DFT results

With GGA-PBEsol, we obtain for In2Al4N3Sb3 in P3m1 a density of states within about 0.4 eV of the Fermi energy of 0.353 states/eV per atom.

With HSE, we obtain for Rb2PbS2 in Ibam a heat of formation of -0.86 eV/atom.

With HSE06+D3, we obtain for cadmium selenide in R-3m a bulk modulus B_0 of 25 GPa. As measured, CdSe (P63mc) has a bulk modulus of 53.4 GPa.

Calculations on sulfuryl chloride in Fdd2 (at 1 GPa) with r²SCAN+rVV10 (remark: doubtful) yield an effective mass of electrons of 1.67 m_e.

Calculations on MgCdPbSnTe4 in P2/m (on the lattice of MgZnPbSnTe4) with AM05 yield a computed energy band gap of 0.00 eV.

Calculations on CdAl4As2P2S in Pm (-0.75% biaxial strain in the (001) plane) with HSEsol yield a computed minimum direct band gap of 2.192 eV.

With r²SCAN+rVV10, we obtain for NiSn4 in P3121 a heat of formation of -0.01 eV/atom.

Calculations on Nb10Sn7 in P-31m with HSE yield a density of states within about 0.4 eV of the Fermi energy of 0.461 states/eV per atom, a Voigt–Reuss–Hill shear modulus of 58.21 GPa, a VRH-averaged elastic modulus E of 151.7 GPa, a second-order elastic constant C11 of 252.0 GPa, a second-order elastic constant C12 of 124.7 GPa and a second-order elastic constant C13 of 91.16 GPa.

With GW (G0W0 from HSE06), we obtain for KAgHgS2 in C2/m (+1.5% biaxial strain in the (010) plane) a computed minimum direct band gap of 1.501 eV.

Calculations on Ti2Pt3S3Se7 in P3m1 (+3.6% shear strain between [11-20] and [1-100]) with rev-vdW-DF2 yield a density of states within about 0.4 eV of the Fermi energy of 0.322 states/eV per atom, an energy relative to the unstrained structure of 4.040 meV atom⁻¹ and a shear stress of 1.744 GPa.

Calculations on TaNbC2 in P-6m2 (at 10 GPa) with PET-OMAD-S (machine-learned potential) yield a lowest zone-center optical phonon frequency (negative if imaginary) of 158.5 cm-1.

With M06-SX, we obtain for Rb2NaFeBr6 in Fm-3m (remark: not the ground state) a maximum atom-resolved spin moment of 4.109 μ_B.